Simulation summary

Measurements on unstrained CO2 (Pa-3) find a volume of 14.82 Å³/atom (150 K, diffraction). CO2 [C2] (-1% biaxial strain in the (001) plane) was studied in SevenNet-l3i5 (machine-learned potential), where its volume per atom equals 9.4 Å^3/atom.
When SiP (Cmc21) is measured, the volume is 20.64 Å³/atom (293 K, diffraction). monoclinic SiP (silicon monophosphide) [C2/m] was studied in PET-MAD-S 1.6+D3(BJ) (machine-learned potential), where its volume per atom equals 20.1 Å^3/atom.
In the lab, unstrained MgGeO3 (R-3) shows a volume of 9.67 Å³/atom (diffraction). Within DFT (PBEsol), ilmenite-type magnesium metagermanate [R-3] (-3% uniaxial strain along [0001]) is found to have a volume per atom of 9.6 Å^3/atom.
Experimentally, Ga2O3 (C2/m) has a volume of 10.44 Å³/atom (273 K, diffraction). α-Ga2O3 [R-3c] was studied in HSE06 hybrid DFT, where its volume per atom equals 9.6 Å^3/atom.